Q: What does HSE06 give for Mg2ZnSeS2 [Cmc21]?
A: The theoretical direct band gap is 3.86 eV.

Q: What does r²SCAN+rVV10 give for Ta3Se [P4/nmm]?
A: The theoretical density is 13.78 g/cm3, the E_hull (compound itself excluded from the hull) is -6 meV per atom, the cohesion energy is 7.27 eV per atom and the DOS at E_F is 0.60 per eV per atom.

Q: What does HSE06 give for perovskite GaLuO3 [Pnma, no. 62]?
A: The theoretical band gap is 5.72 eV.

Task: estimate the r2SCAN result for MnRhSi (manganese rhodium silicide) [Pnma, no. 62].
Answer: volume 13.9 Å³/atom

Task: estimate the HSE06 result for rosiaite-type MnSb2O6.
Answer: highest Γ-point phonon frequency without LO–TO splitting (HSE06) 679 cm^-1, band strength A of the most intense infrared absorption with the HSE06 hybrid functional 2286 km/mol per formula unit, total IR intensity per unit volume (HSE06) 53.21 km/mol per Å³, fraction of the total IR intensity in the strongest line (HSE06) 39 % and ν (strongest IR line, HSE06) 530 cm^-1

Q: What does a learned potential, quasi-harmonic to first order, on a structure that the potential relaxed and DFT didn't give for BaMn2O9P2 [Pnma, no. 62]?
A: The orientationally averaged coefficient of linear thermal expansion α at 300 K from a machine-learned interatomic potential is 7.3 ppm/K, the MLIP-predicted mean CLTE, 300 K to 1000 K is 8.6 ppm/K, the thermodynamic Grüneisen parameter at 300 K computed with a machine-learned interatomic potential is 0.95, the MLIP-predicted isochoric thermal pressure coefficient at 300 K is 2.02 MPa/K, the linear thermal expansion coefficient along the a axis at 300 K from a machine-learning potential is 10.8 ppm/K and the linear thermal expansion coefficient along the b axis at 300 K from a machine-learned potential is 13.7 ppm/K.

Q: What does r2SCAN give for a (201) slab of intermetallic BaAuGa [P213, no. 198]?
A: The specific surface energy is 0.72 J/m2.

Q: What does r²SCAN+rVV10 give for SnCd2SiAs4 [I-4, no. 82]?
A: The G-modulus is 29 GPa and the Young's modulus of elasticity is 76 GPa.

Task: estimate the r2SCAN result for a (310) slab of Dy2O6S [C2/c, no. 15].
Answer: specific surface energy 0.77 J/m2

Q: What does r²SCAN+rVV10 give for SeO2 [P42/mbc]?
A: The theoretical density is 4.24 g/cm3, the E_hull (compound itself excluded from the hull) is -198 meV per atom and the cohesion energy is 3.55 eV per atom.
Experiment gives it a density of 4.161 g/cm³ (selenolite, tetragonal, 299 K, X-ray diffraction).

Q: What does r²SCAN+rVV10 give for La4Cu2O [C2/m]?
A: The theoretical density is 6.86 g/cm3, the E_hull (compound itself excluded from the hull) is 37 meV per atom, the cohesion energy is 4.95 eV per atom and the DOS at E_F is 0.72 per eV per atom.

Task: estimate the r2SCAN result for a (210) slab of filled β-Mn-type Pd2Mo3N.
Answer: work function Φ 4.15 eV

Task: estimate the r2SCAN result for Sr5Nb3O13 (strontium niobium oxide) [P63/m, no. 176].
Answer: minimum optical vibrational frequency -23 cm^-1

Q: What does AMSET without the carriers' screening of phonons (r²SCAN's bands fitted to HSE06's, with spin-orbit coupling) give for Bi3SbSe6 [P21/m, no. 11]?
A: The Fröhlich scattering fraction for electrons in the impurity-free crystal at 600 K is 88 %, the AMSET n-type PF_best/PF_worst at 600 K and the optimal doping for the best axis is 9.8, the (S²σ)_max along the best-performing axis (n-type, T = 600 K, AMSET) is 10.6 μW/(cm K²), the n-type electrical conductivity from AMSET at a carrier density of 10¹⁹ cm⁻³ and T = 600 K is 24 S/cm and the μ_e (n = 10¹⁹ cm⁻³, 600 K, AMSET) is 15 cm²/Vs.

Task: estimate the r2SCAN result for VNiGe [Pnma].
Answer: theoretical density 7.66 g/cm3, E_hull (compound itself excluded from the hull) -56 meV per atom, cohesion energy 4.80 eV per atom and DOS at E_F 0.15 per eV per atom

Task: estimate the r2SCAN result for Cu2SiO3 [Cmc21, no. 36].
Answer: volume 11.9 Å³/atom

Task: estimate the HSE06 result for B3 BeTe.
Answer: theoretical band gap 2.66 eV
Measurements on BeTe (F-43m) find a band gap of 2.8 eV (zinc blende, 300 K, indirect, optical reflection).

Task: estimate the r2SCAN result for ThOs2Al2B (thorium osmium aluminum boride) [P4/mmm, no. 123].
Answer: total magnetic moment per atom 0.00 μ_B/atom

Task: estimate the r²SCAN+rVV10 result for Bi3SbTe6 [R3m, no. 160].
Answer: formation energy from the elements -0.23 eV per atom

Task: estimate the DD-r²SCANH result for TbHI2 [R3m] (remark: 4f levels left out).
Answer: theoretical band gap 4.46 eV

Q: What does PBEsol give for Y2BiO2 [I4/mmm]?
A: The theoretical density is 7.08 g/cm3, the E_hull (compound itself excluded from the hull) is -80 meV per atom and the DOS at E_F is 0.12 per eV per atom.

Q: What does r2SCAN give for Sc4SnS2 (scandium tin sulfide) [Pnma, no. 62] (no spin)?
A: The volume is 20.2 Å³/atom.

Task: estimate the HSE06 result for WLaBO6 [P21, no. 4].
Answer: κ_L along the highest-κ_L direction (BTE, HSE06, 300 K) 4.16 W/m·K

Q: What does r2SCAN give for ZrPtSn [F-43m]?
A: The volume is 21.6 Å³/atom.

Task: estimate the r2SCAN result for AuGeTe [Pmn21, no. 31].
Answer: bulk modulus K 27 GPa

Q: What does r2SCAN give for K2W2O7 (potassium tungsten oxide) [P21/c, no. 14]?
A: The volume is 14.6 Å³/atom.
Experiment gives it a volume of 14.36 Å³/atom (diffraction).

Task: estimate the r2SCAN result for y-Y2Si2O7.
Answer: formation energy from the elements -3.50 eV per atom

Task: estimate the r²SCAN+U result for Li3Co2GaO6 (lithium cobalt gallium oxide) [P-3m1, no. 164].
Answer: bulk modulus K 156 GPa

Q: What does r2SCAN give for a (11-1) slab of Ru2O5 (ruthenium oxide) [C2/c, no. 15]?
A: The specific surface energy is 1.11 J/m2.

Q: What does r2SCAN give for Sr2Rh3Sb (strontium rhodium antimonide) [R-3m, no. 166]?
A: The formation energy from the elements is -0.58 eV per atom.

Task: estimate the r2SCAN result for La3Os2O10 (lanthanum osmium oxide) [C2/m, no. 12].
Answer: largest atomic magnetic moment 0.67 Bohr magnetons, volume magnetization μ_0M 0.00 T and lowest energy among non-FM spin configurations, referenced to FM -3 meV per magnetic atom

Q: What does r2SCAN give for Ce2PtGa [Amm2]?
A: The theoretical density is 9.09 g/cm3, the E_hull (compound itself excluded from the hull) is 45 meV per atom, the cohesion energy is 4.98 eV per atom and the DOS at E_F is 1.14 per eV per atom.